First-principles data

1. CuNbO<sub>3</sub> in P-1, #2, Ag replacing Cu, substituted fraction x = 1/6: GW (G0W0 from r²SCAN) calculated widest gap near the Fermi level 1.935 eV, calculated gap between filled and empty levels 1.935 eV; vs expt.: undoped CuNbO3 (phase not stated): band gap = 2.0 eV (approximate)
2. wurtzite-derived Mg<sub>2</sub>N<sub>3</sub>P, Co replacing P, doped with 8.33% cobalt: DFT (PBEsol) (remark: doubtful) calculated widest gap near the Fermi level 2.024 eV; vs expt.: undoped Mg2N3P (Cmc21): band gap = 5.0 eV (powder, diffuse reflectance)
3. CrFrSe<sub>2</sub> in R3m, #160, As replacing Se (site 1 of 2), substituted fraction x = 1/14: r2SCAN meta-GGA calculated widest gap near the Fermi level 0.484 eV, calculated gap between filled and empty levels 0.263 eV
4. 2H-MoSe<sub>2</sub>: HSE06+D3(BJ) calculated widest gap near the Fermi level 1.379 eV, calculated gap between filled and empty levels 1.379 eV; vs expt.: band gap = 1.1 eV (indirect)
5. InN<sub>2</sub>Sc in P1, #1: optB88-vdW calculated widest gap near the Fermi level 1.745 eV, calculated gap between filled and empty levels 1.745 eV
6. O<sub>3</sub>SnSr in Imma, #74, Ti replacing Sn, substituted fraction x = 1/8: r²SCAN0 calculated widest gap near the Fermi level 5.502 eV, calculated gap between filled and empty levels 5.502 eV; vs expt.: undoped O3SnSr (Pnma): band gap = 3.9 eV (powder, 295 K, UV-Vis-NIR reflectance)
7. O<sub>2</sub>PdRa in Cmcm, #63, N replacing O, substituted fraction x = 1/16: DFT (PBEsol) (remark: doubtful: the moment doesn't fit the electron count, so bands are partly filled on this k-mesh) calculated widest gap near the Fermi level 0.483 eV, calculated gap between filled and empty levels 0.000 eV
8. BaMgS<sub>4</sub>Si in P2<sub>1</sub>/m, #11: TASK calculated widest gap near the Fermi level 3.970 eV, calculated gap between filled and empty levels 3.970 eV
9. MgO<sub>8</sub>Sn<sub>2</sub>Zn<sub>3</sub> in Imm2, #44: DD-PBE0 calculated widest gap near the Fermi level 3.864 eV, calculated gap between filled and empty levels 3.864 eV
10. Sr2AgO2Br in R-3m, Pb substituting for Ag, 1 in 4: DFT-LDA (remark: doubtful: the moment doesn't fit the electron count, so bands are partly filled on this k-mesh) calculated widest gap near the Fermi level 1.555 eV, calculated gap between filled and empty levels 0.000 eV
11. BiO<sub>2</sub> in P-1, #2, Sc replacing Bi (6-fold site), substituted fraction x = 1/12: rMS-RPBEl calculated widest gap near the Fermi level 1.200 eV, calculated gap between filled and empty levels 0.000 eV; vs expt.: undoped BiO2 (C2/c): band gap = 2.0 eV (powder)
12. In2Al4AsSb5 in P1, Zn substituting for In (next to 1 As and 3 Sb), 1 in 4: HSE06 hybrid DFT calculated widest gap near the Fermi level 0.829 eV, calculated gap between filled and empty levels 0.000 eV
13. Sr2NbN3 in C2/c, Si substituting for N (site 3 of 4), 1 in 12: DSH calculated widest gap near the Fermi level 1.389 eV, calculated gap between filled and empty levels 1.389 eV, net spin moment of the cell 1 μB, largest spin moment on one atom 0.310 μB
14. AlIn<sub>2</sub>P<sub>3</sub> in Pm, #6, Si replacing Al (site 2 of 2), substituted fraction x = 1/4: r²SCAN+D3(BJ)-ATM calculated widest gap near the Fermi level 1.126 eV, calculated gap between filled and empty levels 0.000 eV
15. AgBa<sub>3</sub>S<sub>6</sub>U in R-3c, #167, Ta replacing U, substituted fraction x = 1/4: HSE06 hybrid DFT (remark: doubtful: the k-points may have missed a band edge, or a crossing of bands) calculated widest gap near the Fermi level 2.596 eV, calculated gap between filled and empty levels 2.596 eV
16. chalcopyrite CuGaS2 in I-42d, Sc substituting for Cu, 1 in 10: HSE06 hybrid DFT (remark: doubtful: the moment doesn't fit the electron count, so bands are partly filled on this k-mesh) calculated widest gap near the Fermi level 1.967 eV, calculated gap between filled and empty levels 0.000 eV, net spin moment of the cell 1.75 μB, largest spin moment on one atom 0.686 μB; vs expt.: undoped CuGaS2 (chalcopyrite, I-42d): band gap = 2.43 eV (direct)
17. CaSn2S3 in I4/mmm, Al substituting for Sn, 1 in 10: HSE06 hybrid DFT calculated widest gap near the Fermi level 0.423 eV, calculated gap between filled and empty levels 0.000 eV
18. BiO<sub>3</sub>Y in R3c, #161: HSE06 hybrid DFT calculated widest gap near the Fermi level 4.428 eV, calculated gap between filled and empty levels 4.428 eV; vs expt.: BiO3Y (defective fluorite-type cubic, Fm-3m): smallest direct gap = 3.6 eV (film, spectroscopic ellipsometry and optical transmission)
19. ilmenite-type GeO<sub>3</sub>Zn, Na replacing Ge, substituted fraction x = 1/8: PBE0 (remark: doubtful) calculated widest gap near the Fermi level 2.746 eV
20. InPSr in P3m1, #156, Zn replacing In, substituted fraction x = 1/9: HSE06 hybrid DFT calculated widest gap near the Fermi level 0.234 eV, calculated gap between filled and empty levels 0.000 eV
21. PtS<sub>3</sub>TeZr in P3m1, #156, neutral vacancy on the Zr sublattice, periodic cell with 24 atoms: optB86b-vdW calculated widest gap near the Fermi level 0.503 eV, calculated gap between filled and empty levels 0.000 eV
22. Al<sub>2</sub>AsSb in Pmm2, #25, Se replacing Sb (site 1 of 2), substituted fraction x = 1/12: r2SCAN meta-GGA calculated widest gap near the Fermi level 1.046 eV, calculated gap between filled and empty levels 0.000 eV
23. ScTe<sub>2</sub>Tl in R-3m, #166, As replacing Te, substituted fraction x = 1/14: r2SCAN meta-GGA calculated widest gap near the Fermi level 0.254 eV, calculated gap between filled and empty levels 0.000 eV
24. wurtzite-stannite Cu<sub>2</sub>MgSe<sub>4</sub>Si, Ag replacing Cu, substituted fraction x = 1/8: EV93 calculated widest gap near the Fermi level 1.319 eV, calculated gap between filled and empty levels 1.319 eV